When Al3Ni2 (Immm) is calculated with HSE06 hybrid DFT (remark: doubtful: it relaxed to a cell whose proportions differ from the given one's by over 8%), the calculated electronic band gap is 0.00 eV.
When moissanite-6H (SiC) is calculated with GW (G0W0@HSE06), the calculated electronic band gap is 3.19 eV. Measurements on SiC (P63mc) find a band gap of 3.02 eV (6-layer polytype, an indirect gap, less the exciton's binding energy, at 4.2 K, by photoluminescence).
When CuAlTe2 (I-42d) is calculated with RS-DDH, the calculated electronic band gap is 1.94 eV. Measurements on it find a band gap of 2.06 eV (chalcopyrite, 300 K).
When YAl2 (P6/mmm) (+2% biaxial strain parallel to (0001)) is calculated with MS-B86bl, the calculated electronic band gap is 0.00 eV. Measurements on unstrained YAl2 (Fd-3m) find a band gap of 0 eV (a metal, no gap).